Calculated properties

Within GGA-PBEsol, MgLu2S4 (I-42d) is found to have a mass per unit volume of 6.430 g/cc, a nearest-neighbor distance averaged over all atoms of 2.582 Å, a unit-cell parameter a of 7.954 Å, a unit cell dimension c of 8.203 Å and a shortest Mg–X distance (X any atom) of 2.565 Å.
orthorhombic InAlPSb (Pmm2, orthorhombic) was studied in GGA-PBE, where its mass per unit volume equals 4.373 g/cc, its nearest-neighbor distance averaged over all atoms equals 2.550 Å, its unit-cell parameter a equals 4.245 Å, its unit-cell edge length b equals 4.322 Å, its unit cell dimension c equals 6.097 Å and its average distance from the Al site to its 4 nearest neighbors equals 2.561 Å.
trigonal TaCr2MoCN3 (P3m1, trigonal) was studied in GGA-PBE, where its mass per unit volume equals 9.600 g/cc, its nearest-neighbor distance averaged over all atoms equals 2.084 Å, its unit-cell parameter a equals 2.809 Å, its unit cell dimension c equals 11.01 Å and its average distance from the Cr site to its 6 nearest neighbors equals 2.049 Å.
Within GGA-PBE, rhombohedral CaFe2ZrO6 (R3, rhombohedral) is found to have a mass per unit volume of 4.968 g/cc, a nearest-neighbor distance averaged over all atoms of 2.004 Å, a unit-cell parameter a of 5.458 Å, a unit cell dimension c of 13.17 Å and an average distance from the Ca site to its 3 nearest neighbors of 2.261 Å.
Experimentally, SiRu (Pm-3m) has a density of 8.5 g/cm³ (β, B2) and a = 2.9 Å (α, CsCl type). Within GGA-PBE, CsCl-type SiRu is found to have a mass per unit volume of 8.485 g/cc, a nearest-neighbor distance averaged over all atoms of 2.542 Å, a unit-cell parameter a of 2.935 Å and an average distance from the Si site to its 8 nearest neighbors of 2.542 Å.
When ZrAu2 (I4/mmm) is measured, a = 3.544, c = 8.732 Å (MoSi2 type). ZrAu2 (I4/mmm) was studied in GGA-PBEsol, where its mass per unit volume equals 14.72 g/cc, its nearest-neighbor distance averaged over all atoms equals 2.883 Å, its unit-cell parameter a equals 3.541 Å, its unit cell dimension c equals 8.727 Å and its average distance from the Zr site to its 10 nearest neighbors equals 2.902 Å.
When HGaO2 (Pnma) is measured, the density is 5.23 g/cm³ (orthorhombic, 298 K) and a = 9.791, b = 2.973, c = 4.517 Å (293 K, diffraction, on the paper's own axes). α-HGaO2 (Pnma, orthorhombic) was studied in GGA-PBE, where its mass per unit volume equals 4.990 g/cc, its nearest-neighbor distance averaged over all atoms equals 1.408 Å, its unit-cell parameter a equals 9.947 Å, its unit-cell edge length b equals 3.010 Å, its unit cell dimension c equals 4.566 Å and its average distance from the Ga site to its 6 nearest neighbors equals 2.023 Å.
orthorhombic IrPdSi2 (Pmm2, orthorhombic) was studied in GGA-PBEsol, where its mass per unit volume equals 10.79 g/cc, its nearest-neighbor distance averaged over all atoms equals 2.444 Å, its unit-cell parameter a equals 3.009 Å, its unit-cell edge length b equals 3.598 Å, its unit cell dimension c equals 5.042 Å and its average distance from the Pd site to its 12 nearest neighbors equals 2.731 Å.
trigonal Sb5GaN4As2 (P31m, trigonal) was studied in GGA-PBEsol, where its mass per unit volume equals 6.165 g/cc, its nearest-neighbor distance averaged over all atoms equals 2.184 Å, its unit-cell parameter a equals 5.843 Å, its unit cell dimension c equals 8.057 Å and its mean distance between the Sb site and its first-shell neighbors equals 2.399 Å.
Within GGA-PBE, CsSn4As3 (P4/mmm) is found to have a mass per unit volume of 5.053 g/cc, a nearest-neighbor distance averaged over all atoms of 3.065 Å, a unit-cell parameter a of 4.982 Å and an average distance from the Sn site to its 4 nearest neighbors of 2.971 Å.
B2NP (P-6m2) was studied in rev-vdW-DF2, where its mass per unit volume equals 2.251 g/cc, its nearest-neighbor distance averaged over all atoms equals 1.686 Å, its unit-cell parameter a equals 2.919 Å, its unit cell dimension c equals 6.656 Å and its average distance from the P site to its 3 nearest neighbors equals 1.686 Å.
Experimentally, NaNbO3 (perovskite type) has a density of 4.556 g/cm³ (X-ray cell volume). T1-phase NaNbO3 (Cmcm, orthorhombic) was studied in GGA-PBEsol, where its mass per unit volume equals 4.624 g/cc, its nearest-neighbor distance averaged over all atoms equals 2.074 Å, its unit-cell parameter a equals 7.721 Å, its unit-cell edge length b equals 7.806 Å, its unit cell dimension c equals 7.812 Å and its shortest Nb–X distance (X any atom) equals 1.978 Å.